DFT results

Na<sub>2</sub>SrTa<sub>2</sub>O<sub>7</sub> in I4/mmm
functional: PBE0
V/N: 13.1 Å3/atom

SrAc2Te3 in Immm
functional: r2SCAN+rVV10
V/N: 36.9 Å3/atom

NbNBr<sub>2</sub> in P2<sub>1</sub>/m
functional: r2SCAN+D4
V/N: 28.3 Å3/atom

SiAs in P6<sub>3</sub>/mmc
functional: r2SCAN+rVV10
V/N: 22.9 Å3/atom

CsCuCl2 in I-4m2
functional: r2SCAN+rVV10
V/N: 25.8 Å3/atom

ZnBr<sub>2</sub> in R-3m
functional: r2SCAN+rVV10
V/N: 25.0 Å3/atom
experimental value: ZnBr2 (I41/acd): volume 29.42 Å³/atom (diffraction)

HfZrOCl<sub>2</sub> in P3m1
functional: r2SCAN+rVV10
V/N: 17.8 Å3/atom

SrPtCd in P-62m
functional: DFT-LDA
V/N: 22.5 Å3/atom
experimental value: SrPtCd (Pnma): volume 24.41 Å³/atom (298 K, diffraction)

Rb<sub>2</sub>GeCl<sub>6</sub> in Fm-3m
functional: r2SCAN+rVV10
V/N: 26.3 Å3/atom

BiIrTe in Pmn2<sub>1</sub>
functional: DFT (PBEsol)
V/N: 24.1 Å3/atom

Pd3Pb2Se2 in R-3m
functional: r2SCAN+rVV10
V/N: 21.2 Å3/atom

ScInOBr<sub>2</sub> in Pmmn
functional: r2SCAN+rVV10
V/N: 25.0 Å3/atom

LuThO<sub>3</sub>Br in P4/nmm
functional: optB86b-vdW
V/N: 17.1 Å3/atom

YSeF in P-6m2
functional: hybrid DFT (HSE06)
V/N: 18.2 Å3/atom
experimental value: YSeF (Pnma): volume 21.28 Å³/atom (diffraction)

Ta4VRu3 in P4/mmm
functional: r2SCAN+rVV10
V/N: 15.4 Å3/atom

Sr<sub>3</sub>Y<sub>2</sub>Cu<sub>4</sub>Si<sub>3</sub> in P-3m1
functional: DFT (r2SCAN)
V/N: 24.9 Å3/atom

KNiAs in P4/nmm
functional: r2SCAN+rVV10
V/N: 21.3 Å3/atom

YTcSi in P4/nmm
functional: DFT (PBEsol)
V/N: 19.4 Å3/atom

MgCuAl in Imma
functional: DFT (r2SCAN)
V/N: 15.6 Å3/atom

KSr<sub>3</sub>BiO<sub>6</sub> in R-3c
functional: DFT (r2SCAN)
V/N: 16.0 Å3/atom

LiMg in Fd-3m
functional: DFT (r2SCAN)
V/N: 21.2 Å3/atom

La2MnRhO6 in C2/m
functional: DFT (r2SCAN)
V/N: 12.2 Å3/atom

Cs<sub>2</sub>Au<sub>3</sub>Zn<sub>3</sub> in P3m1
functional: DFT (r2SCAN)
V/N: 29.3 Å3/atom

BaAg<sub>4</sub>Te<sub>3</sub> in R-3m
functional: r2SCAN+rVV10
V/N: 28.4 Å3/atom

Ti2Nb3S2 in I4/mmm
functional: DFT (r2SCAN)
V/N: 17.2 Å3/atom

BaNb<sub>2</sub>O<sub>5</sub> in I4<sub>1</sub>/amd
functional: DFT (PBEsol)
V/N: 12.7 Å3/atom

LiCuF<sub>4</sub> in I4/mcm
functional: DFT (r2SCAN)
V/N: 10.4 Å3/atom

Ni<sub>3</sub>BeH in P4/mmm
functional: DFT (r2SCAN)
V/N: 8.1 Å3/atom

Ac<sub>3</sub>Th in P4/mmm
functional: DFT (r2SCAN)
V/N: 41.8 Å3/atom

Ge2TeI2 in R-3m
functional: HSE06+D3
V/N: 30.4 Å3/atom

NaLi<sub>2</sub>Sn<sub>2</sub> in P4/mbm
functional: DFT (r2SCAN)
V/N: 23.0 Å3/atom

HfW<sub>2</sub>N in P4/nmm
functional: DFT (r2SCAN)
V/N: 13.9 Å3/atom